monoclinic Ga2S3 by HSE06 (remark: without LO-TO splitting) → highest zone-center phonon 410 cm⁻¹; vs expt.: highest zone-centre phonon = 407 cm⁻¹ (powder, Raman scattering)
AlC2Ti3 in P63/mmc by r2SCAN+D4 → elastic constant C33 324 GPa, elastic constant C44 132 GPa, elastic constant C66 152 GPa
scheelite-type SrMoO4 in I41/a by HSE06+D3 → electronic permittivity 3.35
AgTi2 in I4/mmm by BLYP → volume 18 Å³ per atom
B4W in P63/mmc by LAK → volume 8 Å³ per atom
CdI6Tl4 in P4/mnc by MS2 → calculated band gap 2.2 eV; vs expt.: band gap = 2.8 eV (direct)
Nb2S11Tl4 in P-1 by optB88-vdW → volume 26 Å³ per atom; vs expt.: volume = 25.44 Å³/atom (diffraction)
N3PZn2 in Cmc21 by PBE+D3 → formation energy -0.4 eV per atom
bcc W by AM05 → elastic constant C33 560 GPa, elastic constant C44 154 GPa, elastic constant C66 154 GPa; vs expt.: C44 = 152 GPa (single crystal, 298 K)
BaMnO3 in P63mc by PBE+D3 → electronic permittivity 5.80
Ir3La in R-3m by vdW-DF3-opt2 → lattice constant a 5.376 Å, lattice constant c 26.545 Å; vs expt.: a = 5.32, c = 26.34 Å (rhombohedral PuNi3 type, hexagonal setting, diffraction)
half-Heusler LiPZn by vdW-DF3-opt2 → volume 16 Å³ per atom; vs expt.: volume = 16.08 Å³/atom (diffraction)